DFT results

When Zr4AuIn3 (P4/mmm) is calculated with HSE06 hybrid DFT, the theoretical band gap is 0.00 eV.
When Ga7As6P (I-4m2) is calculated with r2SCAN meta-GGA, the lowest optical phonon at the zone centre (negative if imaginary) is 51.21 cm⁻¹, the mean lattice thermal conductivity at 300 K is 31.38 W/(m K), the lattice thermal conductivity across the c axis at 300 K is 35.93 W/(m K) and the mean lattice thermal conductivity at 300 K with a single isotope of each element is 32.03 W/(m K).
When BaAuInGe2 (I4mm) is calculated with r2SCAN meta-GGA, the resistivity times mean free path, ρλ (along c) is 25.87 10⁻¹⁶ Ω m².
When AgGaS2 (Cc) is calculated with PET-OMAD-S (machine-learned potential), the shear modulus (Hill average) is 20.49 GPa, the Young's modulus (Hill average) is 55.91 GPa, the Poisson's ratio (Hill average) is 0.364, the longitudinal speed of sound in a polycrystal is 4.474 km/s, the transverse speed of sound in a polycrystal is 2.069 km/s and the elastic Debye temperature is 251.7 K. As measured, AgGaS2 (I-42d) has a shear modulus of 19 GPa, a Young's modulus of 52 GPa, a Poisson's ratio of 0.37 and a Debye temperature of 255 K.
We ran PET-OMAD-S+D3(BJ) (machine-learned potential) on Rb3K3Hg3Te2Se (Imm2) and found that its formation energy is -0.75 eV/atom.
We ran r2SCAN+SOC on Sb4AsPS4 (Cm) (remark: doubtful: it includes the strain energy of another functional's geometry) and found that its formation energy is -0.20 eV/atom.
We ran HSE06 hybrid DFT on PbGeSi2O8 (Immm) and found that its theoretical band gap is 3.39 eV.
When RuB2 (Pmmn) (+1.5% shear strain between [001] and [100]) is calculated with PET-OMat-S (machine-learned potential) (remark: without LO-TO splitting), the highest zone-center phonon frequency is 802 cm-1.
We ran PBEsol+DMFT on BaLaTi2O5 (P4/mmm) and found that its largest lasting moment of a d shell in the paramagnet is 0.187 μB, its largest instantaneous moment of a d shell is 1.336 μB and its mass enhancement of the quasiparticles is 1.339.
When CaZrSiGeO7 (P1) is calculated with r2SCAN+D3(BJ)-ATM (remark: doubtful), the hole mass (harmonic mean over directions) is 3.173 m_e.
We ran TM on LaPd2As2 (Fmmm) and found that its density of states within about 0.4 eV of the Fermi level is 0.346 states/eV per atom.
We ran DFT (PBEsol) on ZrTiAu (Imma) and found that its formation energy is -0.36 eV/atom.
When CsNa2BiBr6 (R3) is calculated with r2SCAN meta-GGA, the lattice constant a is 7.667 Å, the lattice constant c is 20.92 Å, the density is 4.058 g/cm³, the mean distance to the nearest neighbour is 2.963 Å, the shortest distance from Na to its first shell of neighbours is 2.941 Å and the longest distance from Na to its first shell of neighbours is 3.074 Å.
We ran DFT (PBEsol) on LaAu2Cd2 (I4/mmm) and found that its formation energy is -0.53 eV/atom.
When AlB2N3 (Imm2) is calculated with optB88-vdW, the volume is 7.5 Å³/atom.
When Ba2AlSi3 (Imm2) is calculated with MS2 (remark: doubtful: it includes the strain energy of another functional's geometry), the formation energy is -0.28 eV/atom.
When GaAl2As3 (P3m1) is calculated with DFT (PBEsol), the volume is 22.8 Å³/atom.
When Ga5AlAs6 (P31m) is calculated with HSE06 hybrid DFT (remark: doubtful: it includes the strain energy of another functional's geometry), the formation energy is -0.48 eV/atom.
When Ca2MgNP (P4/mmm) is calculated with optPBE-vdW, the volume is 18.9 Å³/atom.
When Se (P2_1) is calculated with HISS, the theoretical smallest direct gap is 1.433 eV. Experimentally, Se (P3221) has a smallest direct gap of 1.95 eV (at an unstated temperature).
We ran DFT (PBEsol) on NaMg2AlS4 (I-42m) (+1.2% biaxial strain in the (100) plane) and found that its theoretical smallest direct gap is 3.254 eV.
We ran r2SCAN+rVV10 on TaWSe3Te (P3m1) (+1.5% biaxial strain in the (0001) plane) and found that its strain normal to the (0001) plane is -0.510 %.
When Pt3Zn (I4/mmm) is calculated with DFT (PBEsol), the density of states within about 0.2 eV of the Fermi level is 1.137 states/eV per atom and the mean Fermi velocity is 2.593 10⁵ m/s.
We ran DFT (PBEsol) on PdTeO4 (C2/c) (remark: doubtful) and found that its hole mass (harmonic mean over directions) is 3.437 m_e.
When TaNiGe2 (P4/mmm) is calculated with HSE06 hybrid DFT, the volume is 14.5 Å³/atom.
When Be4TeSe3 (Amm2) is calculated with HSE06 hybrid DFT, the theoretical band gap is 3.12 eV.
We ran DFT (PBEsol) on ScAuGe (P6_3mc) (-1% uniaxial strain along [11-20]) and found that its mean transverse strain is 0.371 %.
When La3AsP (C2/m) is calculated with r2SCAN meta-GGA, the density is 5.223 g/cm³, the mean distance to the nearest neighbour is 2.955 Å, the lattice constant a is 22.15 Å, the lattice constant b is 4.287 Å, the lattice constant c is 7.426 Å and the β of the conventional cell is 109.5 °.
When K2SeS (P63mc) (+3% biaxial strain in the (0001) plane) is calculated with HLE17, the theoretical band gap is 2.03 eV.
We ran DFT (PBEsol) on Nb6MoRh (Cmmm) and found that its elastic Debye temperature is 379.2 K.
When Al4RhNi (I422) is calculated with r2SCAN meta-GGA, the resistivity times mean free path, ρλ (along c) is 16.32 10⁻¹⁶ Ω m².
When TaWMo2As4 (Amm2) is calculated with r2SCAN meta-GGA, the density of states within about 0.2 eV of the Fermi level is 0.377 states/eV per atom.